DFT results

vdW-DF-cx predicts that Nd2Te3 (Pnma) has an energy of formation of -1.50 eV/atom. Experiment gives Nd2Te3 (phase not stated) a formation enthalpy of -190 kcal/mol (298 K). r2SCAN+D3 gives dwornikite (NiSO4·H2O) an isotropic shear modulus of 32.3 GPa, an isotropic Young's modulus of 84.4 GPa, an isotropic Poisson's ratio of 0.306, an elastic constant C11 of 174 GPa, an elastic constant C12 of 74.2 GPa and an elastic constant C13 of 43.6 GPa. revTPSS predicts that 1T-VSe2 (P-3m1) (remark: the same as without the splitting, since it is a metal in revTPSS) has a highest phonon at Γ with LO-TO splitting of 346 cm⁻¹. B3LYP predicts that GdPd (Cmcm) has a lattice constant a of 3.804 Å, a lattice constant b of 10.759 Å and a lattice constant c of 4.687 Å. Experimentally, GdPd (Cmcm) has a = 3.736, b = 10.55, c = 4.548 Å (diffraction, on the paper's own axes). B3LYP predicts that Bi6Cu3S10I (Pnma) (remark: it relaxed far from the starting structure) has an energy of formation of -0.34 eV/atom. optB88-vdW predicts that Td-WTe2 has a volume of 26.8 Å³/atom. HSEsol gives Ti2GeC MAX phase (P63/mmc) a bulk modulus of 183 GPa. In the lab, it shows a bulk modulus of 211 GPa (MAX phase). optB86b-vdW predicts that L12 CrPt3 has a spin moment of Cr of 2.71 μB and a spin moment of Pt of 0.04 μB. In the lab, it shows an ordered moment of 2.22 μB (for Cr, 300 K, ordered alloy) and an ordered moment of 0.27 μB (Cu3Au (L1_2) type, for Pt, 298 K, antiparallel to Cr moment, neutron diffraction).